Computed values

crystal & symmetry & case & method & remark & result & experiment \\
\hline
Ge$_2$NiPd & P2$_1$/m, monoclinic & - & PBE & - & electronic density of states near the Fermi level (within about 0.2 eV) 0.379 states/eV per atom & - \\
cadmoselite (CdSe) & - & (11-20) surface, slab thickness = 8.6 Å & HSE06 & - & calculated lowest direct bandgap 2.501 eV & bulk CdSe (hexagonal, P63mc): band gap = 1.7 eV \\
Hg$_4$Se$_3$Te & P-43m, cubic & - & PBEsol & - & atomic volume 30 Å³/atom & - \\
WSeTe & P-6m2 & neutral Te-on-W antisite (next to 6 Se), 36-atom cell, from the pure elements & rev-vdW-DF2 & - & defect formation enthalpy ΔH$_f$ 3.9 eV & - \\
Ge5Sn & P2/m & neutral Sn vacancy, 24-atom cell & PBEsol & - & average outward breathing displacement of the defect's nearest neighbours -0.279 Å; maximum change in position of a host atom 0.415 Å & - \\
GaInLi$_2$O$_4$ & P-3m1, trigonal & - & MACE-MPA-0 (machine-learned potential) & - & maximum phonon frequency at Γ (simulation cell) 844.9 cm⁻¹ & - \\
Al$_7$Cu & C2/m, monoclinic & - & PBEsol & - & electronic density of states near the Fermi level (within about 0.4 eV) 0.375 states/eV per atom & - \\
(010) HfPdSi surface & Pnma, orthorhombic & slab thickness = 5.8 Å & PBEsol & - & mean nearest-neighbour (NN) spacing 2.521 Å; film thickness (nucleus to nucleus) 4.036 Å; shortest interatomic distance 2.358 Å & - \\
Mg$_2$O$_3$Zn & P-3m1, trigonal & $\mathrm{Na_{Mg}}$ center, 1 out of 8 & r2SCAN & - & a-axis length 3.005 Å; c-axis length 7.347 Å; ⟨d$_{NN}$⟩ (dopant site, 6-fold coordination) 2.226 Å; relative change in volume per atom 1.486 % & - \\
GaAlO3 & R-3 & (0001) surface, 8.9 Å film & PBE+D3 & - & calculated lowest direct bandgap 3.453 eV & GaAlO3 (alloy, R-3c): band gap = 6.45 eV (film, XPS energy-loss onset) \\
CdIn$_2$Se$_4$ & P-42m, tetragonal & $\mathrm{Na_{Cd}}$ center, (001)-oriented, in-plane biaxial strain of +1%, 1 of 4 sites doped & r2SCAN0 & - & calculated ε(lowest unoccupied) − ε(highest occupied) 0.000 eV & - \\
Ga3AlAs2PSb & Pm & - & r2SCAN+D3(BJ) & doubtful: it includes the strain energy of another functional's geometry & enthalpy of mixing ΔH$_{mix}$ from the Pmm2 end members Ga$_3$AlAs$_3$Sb and Ga$_3$AlP$_3$Sb 5.355 meV/atom & - \\